Formula; Space group; Case; Method; Remark; Result; experiment
cubic cesium cadmium chloride; -; -; PBE; -; "unit-cell edge length a 5.315 Å; density ρ 3.889 g cm⁻³; average nearest-neighbor distance 2.878 Å"; "a = 5.2 Å (diffraction); CsCdCl3 (P63/mmc): density = 3.96 g/cm³ (single crystal, measured density)"
SiGe2N4; I-42d; -; PBEsol; -; calculated direct band gap 2.679 eV; -
HfNbV2O8; C2/m; spins alternating (110) planes; PBE; -; net spin moment 0.02 μB/atom; -
Ruddlesden-Popper Sr2SnO4; I4/mmm; -; PBE+D3; -; me* 0.36 m_0; -
hexagonal Fe₇Ru; P6̄m2; -; rev-vdW-DF2; -; V/N 10.5 A^3/atom; -
NiO; Fm-3m; +1.6% biaxial strain in the (110) plane, other dimensions held; r2SCAN; not the ground state; net spin moment 1.00 μB/atom; -
cubic nickel disilicide (NiSi₂); Fm3̄m; at p = 4.5 GPa; PET-MAD-S 1.6 (machine-learned potential); -; frequency of the lowest Γ-point optical mode (negative values denote imaginary frequencies) 340.5 cm⁻¹; -
orthorhombic Co₂Al₁₃Sn; Amm2; -; PET-OMat-S (machine-learned potential); -; frequency of the lowest Γ-point optical mode (negative values denote imaginary frequencies) -52.38 cm⁻¹; -
trigonal Pb₂MgS₂Se; P3̄m1; -; PBEsol; -; V/N 23.7 A^3/atom; -
monoclinic In₄Ga₂NAs₅; C2; -; PET-OMat-S (machine-learned potential); -; V/N 24.9 A^3/atom; -
orthorhombic nickel germanide; Pnma; -; r2SCAN; doubtful: it includes the strain energy of another functional's geometry; enthalpy of formation -0.28 eV per atom; -
cubic gold monosulfide (AuS); Fm3̄m; -; SCAN; -; "electronic density of states near the Fermi level (within about 0.2 eV) 0.429 states/eV per atom; Fermi velocity averaged over the Fermi surface 10.77 10⁵ m/s; energy difference ΔE with respect to the wurtzite phase -3.33 meV atom⁻¹"; -
monoclinic B₃N₂P; Cm; +2.4% uniaxial strain parallel to [010]; GFN1-xTB (tight binding); -; "harmonic average of the effective mass of holes over crystal directions 0.707 m_0; strain energy Es 7.453 meV atom⁻¹; stress along the uniaxial loading direction (positive for tension) 12.41 GPa"; -
osbornite (titanium nitride); -; -2% (110) biaxial strain; r2SCAN; -; "electronic density of states near the Fermi level (within about 0.2 eV) 0.381 states/eV per atom; Fermi velocity averaged over the Fermi surface 7.630 10⁵ m/s"; -
Fe2PtNi5; Pmmm; -; PBE; -; "density ρ 10.53 g cm⁻³; average nearest-neighbor distance 2.519 Å; unit-cell edge length a 3.624 Å; lattice constant b 3.624 Å; unit cell dimension c 7.209 Å; avg. NN distance at the Pt site (12 neighbors) 2.592 Å"; -
3C-SiC; F-43m; -1.5% uniaxial strain along [001]; non-SCC DFTB (tight binding); -; V/N 10.4 A^3/atom; unstrained SiC (F-43m): volume = 10.35 Å³/atom (diffraction)
Ga4AlN5; I-4m2; -; LDA; -; enthalpy of formation -0.99 eV per atom; -
cubic Li₂InPb; Fm3̄m; -; r2SCAN; doubtful; "electronic density of states near the Fermi level (within about 0.2 eV) 0.316 states/eV per atom; Fermi velocity averaged over the Fermi surface 11.62 10⁵ m/s"; -
RuO4; C2/c; +0.8% uniaxial strain along [001]; r²SCAN+D3(BJ); -; "d_max from O to its first coordination shell 1.689 Å; mean strain normal to the load axis -0.192 %"; -
tetragonal Fe₂OSeI₂; P4mm; -; SevenNet-0 (machine-learned potential); -; V/N 23.0 A^3/atom; -
L21 Ni₂MnSn; -; -; r2SCAN; -; net spin moment 1.10 μB/atom; saturation moment per atom = 1.01 μB (L21)
Ta2ZrC3; I4/mmm; -; PBEsol; -; bulk resistivity × MFP, c direction 8.832 10⁻¹⁶ Ω m²; -
In5P4As; I-4; at 2 GPa; PET-OMAD-S+D3(BJ) (machine-learned potential); -; V/N 24.5 A^3/atom; -
rhombohedral InGaAsSb; R3m; -4.5% (0001) biaxial strain; PBE+D3(BJ); -; "electronic density of states near the Fermi level (within about 0.2 eV) 0.168 states/eV per atom; Fermi velocity averaged over the Fermi surface 4.568 10⁵ m/s; strain energy Es 37.20 meV atom⁻¹; direction-averaged in-plane stress σip (positive for tension) -4.618 GPa"; -